First-principles data

GGA-PBE gives La2AlLuO6 (Pm) a theoretical energy gap of 3.37 eV.
vdW-DF-cx predicts that LuScSi2O7 (C2) (under an applied pressure of 4 GPa) has a theoretical energy gap of 4.90 eV.
optB88-vdW predicts that HfSnS4 (Cmmm) has a theoretical energy gap of 0.00 eV.
PBE+SOC predicts that Ag3Cu3In2 (Pmm2) has a theoretical energy gap of 0.00 eV.
HSE06@PBE predicts that GaN (gallium nitride) (P-6m2) has a theoretical energy gap of 2.43 eV. Measurements on GaN (hexagonal, P63mc) find a band gap of 3.44 eV (298 K).
GGA-PBEsol predicts that TaNb2VC2 (Cm) (+3.6% strain applied along the [100] axis) has a theoretical energy gap of 0.00 eV.
HSE06@PBE gives WMoS2Se2 (P3m1) (+1.2% biaxial strain in the (0001) plane) a theoretical energy gap of 1.08 eV. As measured, WMoS2Se2 (alloy, P63/mmc) has an optical gap of 1.74 eV (nanostructure, UV-Vis absorbance).
AM05 predicts that Ge2Pb3C3Sn2 (R3m) has a theoretical energy gap of 0.00 eV.
PBE0@PBE gives Mg3Hf2O7 (Cmc21) (+4.5% biaxial strain in the (001) plane, other dimensions held) a theoretical energy gap of 5.98 eV.
TPSS predicts that ordered Cd0.25Zn0.75O (P-43m) has a theoretical energy gap of 0.34 eV. As measured, Cd0.25Zn0.75O (alloy, P63mc) has a band gap of 2.46 eV (film, near-band-edge luminescence).
rev-vdW-DF2 predicts that SnPd4Te5Se5 (P3m1) (-2.25% strain applied along the [1-100] axis) has a theoretical energy gap of 0.00 eV.
GW (G₀W₀@PBE) predicts that Tl2Na2PBr (P4mm) (cell parameters taken from Cs2Na2PBr) has a theoretical energy gap of 0.87 eV.
AM05 gives TiMo3N2 (Imm2) a theoretical energy gap of 0.00 eV.
HSE06@PBE predicts that TaNbO5 (P2/m) (shear strain of +0.75% between the [001] and [010] directions) (remark: doubtful: the cells may differ in a second way, such as a distortion that only some of them made, so their differences needn't come from the stated change) has a theoretical energy gap of 3.83 eV.
HSE06@PBE gives dolomite-type Mg0.5Cd0.5CO3 (R-3) a theoretical energy gap of 5.34 eV.
GW (G₀W₀@PBE) gives InGa3Se4 (P3m1) a theoretical energy gap of 1.49 eV.